1. CrBa3O5 [#140]: r2SCAN meta-GGA compression modulus 78 GPa
2. C11b Al2Fe, spin-unpolarized: r2SCAN meta-GGA compression modulus 164 GPa
3. UKBr6 [#148]: r2SCAN+rVV10 compression modulus 13 GPa
4. SnLa2O2S3 [#62]: r2SCAN+rVV10 compression modulus 72 GPa
5. AlScO3 perovskite: r2SCAN meta-GGA compression modulus 229 GPa [observed: bulk modulus 218 GPa (isothermal equation of state from diffraction to 5.2 GPa)]
6. β-PbCsIBr2: r2SCAN+rVV10 compression modulus 21 GPa
7. Cu2Pt3Sm [#191]: r2SCAN meta-GGA compression modulus 176 GPa
8. PtMg8Cu16Ge7Te32 [#121]: r2SCAN+rVV10 compression modulus 53 GPa
9. Tb4Se5 [#87]: r2SCAN+rVV10 compression modulus 70 GPa
10. Cd2Ag3Ba3 [#63]: r2SCAN meta-GGA compression modulus 28 GPa
11. Fe2GeO5 [#2]: r2SCAN+U compression modulus 143 GPa
12. AlMnPt2 [#139]: r2SCAN meta-GGA compression modulus 197 GPa